Benchmark for EuIn4 (C2/m)

### Volume
| source | value | notes |
|---|---|---|
| experiment | 27.29 Å³/atom | diffraction |
| r²SCAN | 27.82 Å³/atom | calculated |
| GGA-PBE | 28.34 Å³/atom | calculated |
| GGA-PBEsol | 26.36 Å³/atom | calculated |
| MACE-MPA-0 (machine-learned potential) | 28.04 Å³/atom | calculated |